According to r2SCAN+rVV10, C36H34N2NiO6 (space group P-1) has a mean atomic volume of 9.4 Å^3/atom.

According to r2SCAN+U, Ag$_2$MnHCl$_6$ (space group Pnnm) has a mean atomic volume of 21.8 Å^3/atom.

At the r²SCAN level, AuGa2 (space group Fm-3m) shows a mean atomic volume of 18.9 Å^3/atom. When it is measured, the volume is 18.57 Å³/atom (diffraction).

At the r²SCAN level, Hf$_6$RuTe$_2$ (space group P$\bar{6}$2m) shows a mean atomic volume of 20.9 Å^3/atom.

At the r²SCAN level, CeRh$_6$Si$_4$ (space group P$\bar{6}$m2) shows a mean atomic volume of 14.5 Å^3/atom.

According to r²SCAN, Sc$_2$Pd$_2$Al (space group C2/c) has a mean atomic volume of 18.2 Å^3/atom.

According to r2SCAN+rVV10, PbOs$_2$O$_2$Cl$_6$ (space group Immm) has a mean atomic volume of 20.2 Å^3/atom.

At the r²SCAN level, LaAuZnAl$_2$ (space group I$\bar{4}$m2) shows a mean atomic volume of 20.6 Å^3/atom.

At the r²SCAN level, V$_4$Pt$_2$CN (space group P$\bar{3}$m1) shows a mean atomic volume of 11.6 Å^3/atom.

According to r²SCAN, Ag$_2$ZnGa$_5$ (space group C2/m) has a mean atomic volume of 17.2 Å^3/atom.

According to r²SCAN, Ti2Pd9Al (space group P4/mmm) has a mean atomic volume of 14.7 Å^3/atom.

At the r2SCAN+rVV10 level, CrSCl (space group Pmmn) shows a mean atomic volume of 19.9 Å^3/atom.

According to r2SCAN+rVV10, RbOsOCl$_4$ (space group C2/m) has a mean atomic volume of 22.9 Å^3/atom.

According to r²SCAN, Ta$_3$Nb$_3$Sn$_2$ (space group R32) has a mean atomic volume of 18.6 Å^3/atom.

At the r²SCAN level, Y$_2$Te$_4$SO$_{14}$ (space group P$\bar{1}$) shows a mean atomic volume of 14.4 Å^3/atom.

According to r²SCAN, MgSc$_3$S$_4$ (space group I4/mmm) has a mean atomic volume of 17.7 Å^3/atom.

According to r²SCAN, Zr$_3$Cu (space group Cmcm) has a mean atomic volume of 20.4 Å^3/atom.

According to r²SCAN, Cs$_3$BaTc$_2$O$_8$ (space group P$\bar{3}$m1) has a mean atomic volume of 22.0 Å^3/atom.

At the r2SCAN+U level, LaNiF$_7$ (space group P2$_1$/c) shows a mean atomic volume of 14.1 Å^3/atom.

According to r²SCAN, Na$_3$TlY$_2$O$_6$ (space group C2/m) has a mean atomic volume of 13.7 Å^3/atom.

According to r²SCAN, La$_2$Ni$_3$Zn$_2$ (space group C2/m) has a mean atomic volume of 19.9 Å^3/atom.

At the r²SCAN level, CaCu8As4 (space group I4/m) shows a mean atomic volume of 15.6 Å^3/atom.

At the r²SCAN level, KAuH (space group C2/m) shows a mean atomic volume of 24.0 Å^3/atom.

According to r²SCAN, SrAl$_3$Ge (space group I4mm) has a mean atomic volume of 21.7 Å^3/atom.

At the r²SCAN level, HfCoRhAl (space group F$\bar{4}$3m) shows a mean atomic volume of 14.7 Å^3/atom.

According to r2SCAN+rVV10, Rb3La3NpSe8 (space group R-3m) has a mean atomic volume of 35.2 Å^3/atom.

According to r2SCAN+U, BaVF5 (space group C2/c) has a mean atomic volume of 18.0 Å^3/atom.

At the r²SCAN level, CaMn$_2$Bi$_2$ (space group P2$_1$/m) shows a mean atomic volume of 26.5 Å^3/atom.

According to r²SCAN, Ba$_2$Au$_3$Sn$_4$Ge (space group P$\bar{4}$m2) has a mean atomic volume of 26.5 Å^3/atom.

At the r²SCAN level, Sc$_3$CuO (space group Cmcm) shows a mean atomic volume of 16.1 Å^3/atom.

At the r2SCAN+U level, CaScPuO$_6$ (space group P$\bar{3}$1c) shows a mean atomic volume of 14.0 Å^3/atom.

According to r2SCAN+rVV10, C4H20MnN4Te2 (space group C2/c) has a mean atomic volume of 9.8 Å^3/atom.